Calculated properties

Crystal	Space group	Case	Method	Remark	Result	measured
ordered In$_{0.5}$Ga$_{0.5}$N	P$\bar{4}$m2	-	PBE0-1/3	-	calculated largest energy gap near the Fermi level 2.749 eV; calculated energy gap between occupied and unoccupied states 2.749 eV	In0.5Ga0.5N (alloy, wurtzite, P63mc): band gap 1.75 eV (film, 295 K, optical absorption)
S1 Te1	P2$_{1}$2$_{1}$2$_{1}$	neutral S-on-Te antisite (S$_{Te}$) (site 1 of 2), 32-atom supercell	MN12-SX	-	calculated largest energy gap near the Fermi level 1.664 eV; calculated energy gap between occupied and unoccupied states 1.664 eV	-
Br6 La1 Na1 Sr1	P3	neutral native La interstitial (La$_{i}$), 27-atom supercell	DFT-r2SCAN	-	calculated largest energy gap near the Fermi level 3.470 eV; calculated energy gap between occupied and unoccupied states 0.134 eV	-
ordered Mg$_{0.25}$Cd$_{0.25}$Zn$_{0.5}$Te	R3m	neutral Cd-on-Zn antisite (Cd$_{Zn}$) (site 1 of 2), 32-atom supercell	evGW@r²SCAN	-	calculated largest energy gap near the Fermi level 2.265 eV; calculated energy gap between occupied and unoccupied states 2.265 eV	-
Cd1 Hg1 Mg1 S3	P3m1	-	r²SCAN+D3(BJ)	-	calculated largest energy gap near the Fermi level 1.125 eV; calculated energy gap between occupied and unoccupied states 1.125 eV	-
β-silver aluminium oxide	-	Y-for-Ag substitution (Y$_{Ag}$), 1 of 8 replaced	r²SCAN0	doubtful	calculated largest energy gap near the Fermi level 1.933 eV	undoped AgAlO2 (Pna21): band gap 2.95 eV (powder)
In6 S3 Se2 Te1	P3m1	-	GW (G₀W₀@r²SCAN)	-	calculated largest energy gap near the Fermi level 1.045 eV; calculated energy gap between occupied and unoccupied states 1.045 eV	-
Sr3PbTe4	P4/mmm	neutral Sr interstitial, 32-atom cell	DFT (LDA)	-	calculated largest energy gap near the Fermi level 0.629 eV; calculated energy gap between occupied and unoccupied states 0.629 eV	-
Ba1 O8 S2 V1	R$\bar{3}$	-	r²SCAN+rVV10	-	calculated largest energy gap near the Fermi level 2.993 eV; calculated energy gap between occupied and unoccupied states 2.993 eV	-
ScPS4	-	Sn substituting for Sc in a sheet, 1 in 6	DFT-HSE06	-	calculated largest energy gap near the Fermi level 1.318 eV; calculated energy gap between occupied and unoccupied states 0.719 eV; total spin moment per cell 1 Bohr magnetons; maximum atom-resolved spin moment 0.229 Bohr magnetons	-
Ge11 Sn1	P$\bar{4}$m2	-	DFT-HSE06	-	calculated largest energy gap near the Fermi level 0.416 eV; calculated energy gap between occupied and unoccupied states 0.416 eV	-
ordered In$_{0.25}$Ga$_{0.75}$N	Pmm2	-	DD-RSH-CAM	-	calculated largest energy gap near the Fermi level 2.347 eV; calculated energy gap between occupied and unoccupied states 2.347 eV	In0.25Ga0.75N (alloy, wurtzite, P63mc): band gap 2.71 eV (film, spectroscopic ellipsometry)